{"formula": "orthorhombic Bi2O5Sr2", "sg": "Pnma", "xc": "vdW-DF3-opt2", "formation energy [eV/atom]": -2.13}
{"formula": "YBCO (Ba2YCu3O7)", "measured": "formation enthalpy -2660 kJ/mol (solution calorimetry)", "xc": "DFT (r2SCAN)", "formation energy [eV/atom]": -2.06}
{"formula": "pyrite-type S2Zn", "xc": "revPBE", "formation energy [eV/atom]": -0.29}
{"formula": "La3Ni", "sg": "Pnma", "measured": "formation enthalpy -52.1 kJ/mol, or -0.135 eV/atom", "xc": "r2SCANh", "formation energy [eV/atom]": -0.19}
{"formula": "monoclinic InKS2", "sg": "C2/c", "xc": "r2SCAN+rVV10", "formation energy [eV/atom]": -1.16}
{"formula": "fersmite (CaNb2O6)", "measured": "formation enthalpy -2664 kJ/mol (powder, 298.15 K)", "xc": "revPBE", "formation energy [eV/atom]": -2.72}
{"formula": "orthorhombic BaNaO9P3", "sg": "P2_12_12_1", "xc": "PBE0", "formation energy [eV/atom]": -2.55}
{"formula": "L21 GaMnNi2", "measured": "formation enthalpy -119.2 kJ/mol (298 K, direct reaction calorimetry)", "xc": "optB88-vdW", "formation energy [eV/atom]": -0.25}
{"formula": "NaI", "sg": "Fm-3m", "measured": "formation enthalpy -287.9 kJ/mol, or -1.492 eV/atom (298 K, thermochemical table)", "xc": "OFR2", "formation energy [eV/atom]": -1.34}
{"formula": "LiBO2", "sg": "P21/c", "measured": "formation enthalpy -243.4 kcal/mol (298 K, solution calorimetry)", "xc": "BEEF-vdW", "formation energy [eV/atom]": -2.42}
{"formula": "orthorhombic GaLiSe2", "sg": "Pna2_1", "xc": "B3LYP", "formation energy [eV/atom]": -1.10}
{"formula": "cubic Si3U", "sg": "Pm-3m", "measured": "formation enthalpy -31.2 kcal/mol, or -0.338 eV/atom (298 K)", "xc": "BLYP", "formation energy [eV/atom]": -0.10}